## intermetallic ZrTiZnGa in I-4m2
r²SCAN results
volume: 17 Å³/atom

## C<sub>2</sub>H<sub>6</sub>Br<sub>2</sub>SSe in P2<sub>1</sub>/c
rVV10 results
volume: 15 Å³/atom
experiment: volume = 14.88 Å³/atom (100 K, diffraction)

## zirconium phosphide Zr<sub>4</sub>P in Pm-3m
r²SCAN results
volume: 24 Å³/atom

## VFe in P4/mmm
GGA-PBEsol results
density of states within about 0.2 eV of the Fermi level: 1.059 states/eV per atom
mean Fermi velocity: 3.747 10⁵ m/s
spin polarisation near the Fermi level: -13.28 %
largest spin moment on one atom: 1.746 μB
experiment: VFe (Pm-3m): ordered moment = 0.91 μB (for Fe, ordered alloy, average Fe moment)